Compound; Symmetry; lab value; Method; Result
AsFe2O5; No. 15; -; r²SCAN+U; "maximum local magnetic moment 3.95 μB; spontaneous magnetization 0.00 T; energy change from FM to the most stable non-FM ordering -56 meV per magnetic atom"
B2CTi2; No. 194; -; PBE; "mass density 4.66 g cm⁻³; E_hull (compound itself excluded from the hull) 9 meV/atom; cohesive energy 7.15 eV/atom; DOS(EF) 0.11 per eV per atom"
U4BC3; C2/m; -; r²SCAN; cell volume per atom 14 Å³/atom
BeLiN; No. 62; BeLiN (P21/c): volume 8.58 Å³/atom (diffraction); r²SCAN+rVV10; cell volume per atom 9 Å³/atom
boron nitride; No. 216; bulk modulus 369 GPa (cubic); PBE; incompressibility 372 GPa
BaCl6Sr2; No. 164; -; r²SCAN+rVV10; cell volume per atom 29 Å³/atom
stannite-type CdCu2SnTe4; -; -; r²SCAN; incompressibility 49 GPa
Ba2WO5; P4mm; -; r²SCAN; magnetic moment 0.0 μB/atom